Compound & Symmetry & System & Theory & Remark & Result & experiment \\
\hline
Ce$_{2}$GaSb$_{4}$As & I4mm, no. 107 & -3.6% biaxial strain in the (001) plane & DFT (PBEsol) & - & volume per atom 22.9 A^3/atom & - \\
β-silver bismuth selenide & - & - & DFT (PBEsol) & - & volume per atom 23.8 A^3/atom & volume = 24.77 Å³/atom (diffraction) \\
Pt2GeSi & P21 & - & PET-OMat-S (machine-learned potential) & - & lowest zone-center optical phonon frequency (negative if imaginary) 38.74 1/cm & - \\
AgCu$_{4}$NiSn$_{2}$ & Pm, no. 6 & -0.8% biaxial strain in the (010) plane & r2SCAN meta-GGA & - & volume per atom 14.5 A^3/atom & - \\
Zr2TiMoSi8 & P2 & +2% uniaxial strain along [100] & DFT (PBE) & - & volume per atom 15.3 A^3/atom & - \\
Al3NP2 & P3m1 & -1.5% biaxial strain in the (0001) plane & DFT (PBE) & doubtful: the smearing may have much effect on the result; without LO-TO splitting & maximum zone-center phonon frequency (no LO-TO splitting) 656 1/cm & - \\
WPtS$_{4}$ & P$\bar{6}$m2, no. 187 & +1% biaxial strain in the (0001) plane & PBE+D3(BJ) & - & strain along the (0001) plane normal -0.686 % & - \\
SnSiS$_{4}$ & I$\bar{4}$, no. 82 & on the lattice of SnGeS4 & DFT-LDA & doubtful & hole effective mass (harmonic mean over directions) 0.733 m_0 & - \\
gold(I) bromide & - & two-dimensional structure & PBEsol+SOC & - & electron affinity (EA) 5.46 eV & - \\
InAl$_{2}$GaO$_{6}$ & R3, no. 146 & - & MACE-MPA-0 (machine-learned potential) & without LO-TO splitting & maximum zone-center phonon frequency (no LO-TO splitting) 666 1/cm & - \\
orthorhombic tridymite (silica) & C222$_{1}$, no. 20 & +1.5% uniaxial strain along [010] & non-SCC DFTB (tight binding) & - & volume per atom 14.0 A^3/atom & unstrained SiO2 (C2221): volume = 15.08 Å³/atom (diffraction) \\
CdHgZn$_{2}$Te$_{4}$ & Cm, no. 8 & - & PET-MAD-S 1.6 (machine-learned potential) & - & lowest zone-center optical phonon frequency (negative if imaginary) 21.73 1/cm & - \\
TiTaNbN$_{3}$ & Pmm2, no. 25 & +2% uniaxial strain along [001] & PW91 & - & average DOS within approximately ±0.4 eV of the Fermi level 0.430 states/eV per atom & - \\
In2Ga2As3P & P3m1 & +1% biaxial strain in the (10-10) plane & GFN1-xTB (tight binding) & - & volume per atom 25.1 A^3/atom & - \\
MgZnO$_{2}$ & R$\bar{3}$m, no. 166 & -3% biaxial strain in the (0001) plane & DFT (PBEsol) & without LO-TO splitting & maximum zone-center phonon frequency (no LO-TO splitting) 564 1/cm & - \\
Ba$_{3}$Hg$_{3}$As$_{2}$P & P$\bar{6}$, no. 174 & - & DFT (PBE) & - & D$_{calc}$ 7.357 g/cc; average nearest-neighbor distance 3.181 Å; unit cell dimension a 8.194 Å; c 4.637 Å; average nearest-neighbor distance at the 11-coordinate Ba site 3.557 Å & - \\
SrCaVO$_{4}$ & I4mm, no. 107 & - & DFT (PBE) & - & volume per atom 12.7 A^3/atom & - \\
Zr3CN & R3m & - & DFT (PBEsol) & - & ΔE$_{f}$ -1.21 eV atom⁻¹ & - \\
GaAlNAs & P3m1, no. 156 & +2% biaxial strain in the (0001) plane & revPBE & without LO-TO splitting & maximum zone-center phonon frequency (no LO-TO splitting) 633 1/cm & - \\
Li$_{2}$TaNbO$_{6}$ & R3, no. 146 & +2% uniaxial strain along [0001], other dimensions held & DFT (PBE) & - & hole effective mass (harmonic mean over directions) 1.843 m_0; energy relative to the unstrained structure 2.952 meV atom⁻¹; uniaxial stress σ (positive in tension) 4.310 GPa & - \\
WS2 & - & sheet, +1.6% uniaxial strain in its plane, at right angles to a shortest lattice vector & Stillinger-Weber (force field) & - & lowest zone-center optical phonon frequency (negative if imaginary) 275.9 1/cm & - \\
WMoS$_{4}$ & - & two-dimensional structure & DFT (PBE) & - & lowest zone-center optical phonon frequency (negative if imaginary) 141.7 1/cm & - \\
bcc strontium & - & - & PET-MAD-S 1.6 (machine-learned potential) & - & bulk modulus B$_{0}$ 15 GPa & Sr (Fm-3m): bulk modulus = 11.6 GPa (298 K, isothermal) \\
LuCo$_{4}$B$_{4}$ & P4$_{2}$/nmc, no. 137 & - & DFT (PBE) & - & unit cell dimension a 4.977 Å; c 6.913 Å & a = 4.998, c = 6.947 Å (298 K) \\
hexagonal sodium antimonide & P6$_{3}$/mmc, no. 194 & +1.5% biaxial strain in the (0001) plane & GW (G0W0@PBE) & - & calculated energy gap 0.99 eV & Na3Sb (hexagonal, P63/mmc): band gap = 1.1 eV (n-type photocathode) \\
NaCu$_{7}$O$_{4}$ & P2/m, no. 10 & - & DFT (PBEsol) & - & effective mass of electrons 1.88 m_0 & - \\
WC-type niobium nitride & - & -4.5% biaxial strain in the (0001) plane, other dimensions held & DFT (PBEsol) & - & average DOS within approximately ±0.2 eV of the Fermi level 0.104 states/eV per atom; energy relative to the unstrained structure 126.1 meV atom⁻¹; average in-plane stress (tensile positive) -46.13 GPa & - \\
Nb$_{3}$Mo$_{5}$N$_{8}$ & Cm, no. 8 & +1.6% uniaxial strain along [100] & DFT (PBE) & - & unit cell dimension a 10.15 Å; cell parameter along the b axis 5.769 Å; c 5.717 Å; D$_{calc}$ 8.639 g/cc; average nearest-neighbor distance 2.188 Å; shortest center-to-vertex distance in the N coordination polyhedron 2.172 Å & - \\
selenium & P3$_{1}$21, no. 152 & +1.2% biaxial strain in the (0001) plane & PBE+D3(BJ) & - & lowest zone-center optical phonon frequency (negative if imaginary) 124.5 1/cm & - \\
Ta2SeS & P-6m2 & - & DFT (PBEsol) & - & D$_{calc}$ 12.23 g/cc; average nearest-neighbor distance 2.518 Å; unit cell dimension a 3.280 Å; c 6.894 Å; average nearest-neighbor distance at the 6-coordinate Ta site 2.562 Å & - \\
Cu$_{2}$CdTiTe$_{4}$ & I$\bar{4}$2m, no. 121 & -1% uniaxial strain along [110] & DFT (PBE) & doubtful: the gap is so narrow that the bands may be inverted & hole effective mass (harmonic mean over directions) 0.894 m_0 & - \\
YAlN2 & R3m & at 1.5 GPa & DFT (PBEsol) & - & unit cell dimension a 3.363 Å; c 17.03 Å; D$_{calc}$ 4.298 g/cc; average nearest-neighbor distance 1.982 Å; average nearest-neighbor distance at the 4-coordinate Y site 2.188 Å & - \\